[PBEsol+D3(BJ)] zincblende tin monocarbide: volume = 15.6 Å³/atom
[PBEsol] monoclinic PbGe2Si3N8 (No. 6): volume = 11.9 Å³/atom
[PBEsol] cubic barium monosulfide (No. 216): volume = 42.0 Å³/atom; vs experiment: BaS (Fm-3m): volume 32.58 Å³/atom (diffraction)
[PET-OMAD-S (machine-learned potential)] monoclinic TaNbV2O10 (No. 6), (100) biaxial strain, ε = -2.4%: volume = 12.6 Å³/atom
[LDA] ReO3-type scandium(III) fluoride: volume = 15.6 Å³/atom; vs experiment: volume 16.15 Å³/atom (300 K, diffraction)
[MACE-MPA-0 (machine-learned potential)] monoclinic Pb2SiC (No. 8): volume = 22.5 Å³/atom
[LDA] trigonal Ga4N3As (No. 156), ε_[1-100] = +1.5%, uniaxial: volume = 13.5 Å³/atom
[PBEsol] cubic Rb4TiSe4 (No. 215): volume = 35.4 Å³/atom